Simulation summary

rVV10 gives sulfur trioxide (SO₃) (P2₁/c) a lowest optical phonon at the zone centre (negative if imaginary) of 47.14 cm⁻¹. HSEsol predicts that Ta5Re (P4/mmm) has a volume of 17 Å³ per atom. GGA-PBEsol predicts that HgAcO₆I (P312) (+2% biaxial strain in the (10-10) plane) has an energy relative to the unstrained cell of 4.275 meV/atom and a mean in-plane stress, positive in tension of 2.199 GPa. BEEF-vdW predicts that lutetium niobate (LuNbO₄) (F-43m) has a shear modulus (Hill average) of 10.25 GPa, a Young's modulus (Hill average) of 29.26 GPa, an elastic constant C11 of 75.71 GPa, an elastic constant C12 of 62.04 GPa and an elastic constant C44 of 13.46 GPa. PET-OMat-S (machine-learned potential) gives 10H-silicon carbide (P3m1) a volume of 10 Å³ per atom. When SiC (P3m1) is measured, the volume is 10.34 Å³/atom (diffraction). HSE gives ordered InP₀.₄As₀.₆ (Cm) (at 6 GPa) a computed smallest direct gap of 1.238 eV. In experiments on InP0.4As0.6 (alloy, F-43m), the band gap is 0.79 eV (film, 77 K, photoluminescence). vdW-DF2 predicts that GaSc₂YN (P4/mmm) (remark: doubtful: it includes the strain energy of another functional's geometry) has an energy of formation of -1.0 eV per atom. GGA-PBEsol gives ZnRhIrSi (F-43m) a resistivity at 300 K of 14 μΩ cm. SevenNet-l3i5 (machine-learned potential) gives ZrHf₂CN₂ (P3m1) (-1.5% uniaxial strain along [11-20]) (remark: without LO-TO splitting) a top optical phonon of 548 cm⁻¹. r²SCAN gives Sn6Si3Ge (R3m) (-0.5% uniaxial strain along [11-20]) an energy relative to the unstrained cell of 0.120 meV/atom and a uniaxial stress, positive in tension of -0.335 GPa. GGA-PBEsol gives TiAg₃F₇ (R3m) (-2% uniaxial strain along [11-20]) a volume of 13 Å³ per atom. vdW-DF2 gives β-CuCNS (P6₃mc) a volume of 19 Å³ per atom. Experiment gives CuCNS (Pbca) a volume of 16.53 Å³/atom (diffraction). r²SCAN gives ZrBa₂Li₂S₅ (C2/m) (-0.5% biaxial strain in the (001) plane) a volume of 23 Å³ per atom. GGA-PBEsol gives K2NaLiTeSe (I212121) an energy of formation of -1.1 eV per atom. rSCAN predicts that Mo₂CaO₄ (I4₁/amd) has a net moment of 0.0 μB per atom. CAM-B3LYP predicts that mercury(II) cyanamide (HgCN₂) (P2₁/c) (-3% biaxial strain in the (010) plane) has a computed band gap of 6.0 eV. r²SCAN gives AuNa₅O₂Te (P4/mmm) a mean electron mass of 0.79 electron masses. MACE-MPA-0 (machine-learned potential) gives Ni₂CuMo (I-4m2) an elastic constant C44 of 115.2 GPa, a Poisson's ratio (Hill average) of 0.332, a longitudinal speed of sound in a polycrystal of 5.892 km/s, a transverse speed of sound in a polycrystal of 2.956 km/s and an elastic Debye temperature of 428.1 K. B3PW91 predicts that rock-salt rubidium iodide (Fm-3m) has a computed band gap of 5.3 eV. In experiments on it, the band gap is 6.3 eV (NaCl structure). r²SCAN predicts that Zr4TiGa (P4/mmm) has a lowest optical phonon at the zone centre (negative if imaginary) of 69.16 cm⁻¹. LDA predicts that YLu₅O₉ (P31m) (on the lattice of La5YO9) has a computed smallest direct gap of 2.955 eV. PET-OMAD-S (machine-learned potential) gives MgTe (F-43m) (-1% uniaxial strain along [110]) an energy relative to the unstrained cell of 0.282 meV/atom and a uniaxial stress, positive in tension of -0.266 GPa. HSE predicts that ordered Mg₀.₄Cd₀.₆S₀.₆Se₀.₄ (R3m) has a computed smallest direct gap of 1.913 eV. r²SCANh predicts that GaIn₂P₃ (I-4m2) (at 4 GPa) has a computed band gap of 2.0 eV.